First-principles data

rhombohedral Na$_{2}$TaNbO$_{6}$ [R3], +1% strain along the [0001] axis, no transverse cell relaxation by GGA-PBE → ⟨d$_{NN}$⟩ 2.026 Å, distance from oxygen to the closest atom in its first coordination shell 1.913 Å, maximum first-shell bond length around oxygen 2.108 Å
rutile HfO$_{2}$ by GGA-PBEsol → static dielectric constant 26.1; vs lab value: HfO2 (phase not stated): static permittivity = 25 (298 K)
orthorhombic SiGe [Imm2] by GGA-PBE → lattice constant a 3.963 Å, b lattice parameter 3.965 Å, lattice parameter c 27.95 Å, calculated density 3.808 g/cc, ⟨d$_{NN}$⟩ 2.414 Å, shortest interatomic distance involving Si 2.386 Å
tetragonal Mg$_{7}$MnAs$_{4}$ [P$\bar{4}$2m], under 2 GPa by GGA-PBE → volume strain ε$_{V}$ -5.172 %
Ta2Si3C5 [I-4m2] by GGA-PBEsol → average volume per atom 11.9 Å³/atom
cubic Na$_{2}$NiF$_{6}$ [Fm$\bar{3}$m] by GGA-PBE → average volume per atom 12.6 Å³/atom
orthorhombic BaSrHfPbO$_{6}$ [Pmm2] by GGA-PBE → average volume per atom 15.3 Å³/atom
hexagonal EuGe$_{2}$ [P6/mmm], +3% equibiaxial strain in (0001) by GGA-PBE → magnetic moment per atom 2.35 Bohr magnetons per atom
AgCu2AuSn2 [I4mm], +2% biaxial strain in the (100) plane by optB88-vdW → electronic density of states near the Fermi level (within about 0.2 eV) 0.342 states/eV per atom
rhombohedral Co$_{2}$CuAl$_{2}$ [R$\bar{3}$m] by GGA-PBE (remark: doubtful) → distance from cobalt to the closest atom in its first coordination shell 2.459 Å
Y2ScInN4 [Pmmm], +6.75% shear strain between [100] and [010] by TPSS → hole conductivity effective mass (directional harmonic mean) 0.325 m_0, energy difference ΔE with respect to the unstrained lattice 24.04 meV/atom, stress in shear 8.409 GPa
TaNbCo6 [P4/mmm] by LDA (remark: doubtful) → electronic density of states near the Fermi level (within about 0.2 eV) 0.976 states/eV per atom
tetragonal ZrO$_{2}$ [P4$_{2}$/nmc], -0.5% equibiaxial strain in (001) by GW (G0W0@PBE) → theoretical minimum direct band gap 5.718 eV; vs lab value: ZrO2 (tetragonal, P42/nmc): smallest direct gap = 5.87 eV (film, nanostructure, 5 nm layers in Al2O3 nanolaminate, Al2O3 absorption subtracted, optical transmission and reflection)
tetragonal Sn$_{5}$ZnO$_{6}$ [P4mm] by PBE0@PBE → theoretical minimum direct band gap 2.683 eV
Ga2AlAs3 [Imm2], +4.5% biaxial strain in the (001) plane, other dimensions held by GGA-PBEsol → energy difference ΔE with respect to the unstrained lattice 41.96 meV/atom, average in-plane stress (σ$_{xx}$ + σ$_{yy}$)/2 (tensile > 0) 5.910 GPa
monoclinic Ru$_{2}$Ni$_{6}$GeSi$_{3}$ [Pm] by SevenNet-l3i5 (machine-learned potential) → Hill-averaged shear modulus G$_{H}$ 46.54 GPa, Hill-averaged Young's modulus 128.8 GPa, Poisson's ratio (Hill) 0.384, longitudinal wave velocity of the polycrystalline aggregate 5.486 km/s, v$_{t}$ (polycrystal) 2.381 km/s, Debye temperature from elastic constants 349.9 K
trigonal Hg$_{3}$STe$_{2}$ [P3m1] by PET-OMat-S (machine-learned potential) → average volume per atom 33.6 Å³/atom
cubic MgHgBi [F$\bar{4}$3m] by GGA-PBEsol → min. optical phonon freq. at Γ (imag. as negative) 85.85 1/cm
tetragonal Cu$_{2}$CoMnO$_{4}$ [I$\bar{4}$m2], +1% equibiaxial strain in (001) by GGA-PBE → highest spin magnetic moment among all atomic sites 3.463 μ_B
alpha-CaAlF5 [C2/c] by GGA-PBE → conduction-band effective mass 0.57 m_0
orthorhombic BaB$_{3}$C$_{5}$ [Amm2] by SevenNet-l3i5 (machine-learned potential) → average volume per atom 14.0 Å³/atom
zinc-blende CuO by GGA-PBEsol → bulk modulus B$_{0}$ 159 GPa
ScGaN2 [Imma] by MACE-MPA-0 (machine-learned potential) → energy difference ΔE with respect to the Fd$\bar{3}$m ordered configuration 19.56 meV/atom
Na$_{2}$SO$_{4}$-V by MACE-MPA-0+D3(BJ) (machine-learned potential) → average volume per atom 12.7 Å³/atom; vs lab value: volume = 12.67 Å³/atom (diffraction)
3C-SiC [F$\bar{4}$3m], +1.5% equibiaxial strain in (001) by PET-OMat-S (machine-learned potential) → average volume per atom 10.7 Å³/atom; vs lab value: unstrained SiC (F-43m): volume = 10.35 Å³/atom (diffraction)
tetragonal Mo$_{3}$P [I$\bar{4}$2m], -2.25% strain along the [001] axis, no transverse cell relaxation by GGA-PBE (remark: doubtful: it includes the strain energy of another functional's geometry) → energy difference ΔE with respect to the unstrained lattice 31.43 meV/atom
NaLi3H4 [Pmmm] by SevenNet-0+D3(BJ) (machine-learned potential) → ΔE$_{f}$ -0.40 eV/atom
rhombohedral Eu$_{2}$OTe [R$\bar{3}$m], uniaxially strained by +1.6% along [11$\bar{2}$0] by GGA-PBE → average volume per atom 24.2 Å³/atom
rhombohedral SnTiC$_{2}$ [R$\bar{3}$m] by SevenNet-l3i5 (machine-learned potential) → ΔE$_{f}$ 0.35 eV/atom
fcc Cu by GGA-PBE → c$_{44}$ 79.75 GPa, Poisson's ratio (Hill) 0.338, longitudinal wave velocity of the polycrystalline aggregate 4.885 km/s, v$_{t}$ (polycrystal) 2.415 km/s, Debye temperature from elastic constants 353.1 K; vs lab value: C44 = 75.7 GPa (single crystal, 298 K), Poisson's ratio = 0.34 (fcc, 298 K), longitudinal speed of sound = 4759 m/s (annealed), transverse speed of sound = 2.26 km/s (polycrystal, 293 K), Debye temperature = 345 K (calorimetric)
CaCO3 [Pnma], +2% uniaxial strain along [001], other dimensions held by GGA-PBE → theoretical minimum direct band gap 4.678 eV
monoclinic Bi$_{3}$SbTe$_{6}$ [Pm], uniaxially strained by -2.4% along [100] by HSE → theoretical E$_{gap}$ 0.72 eV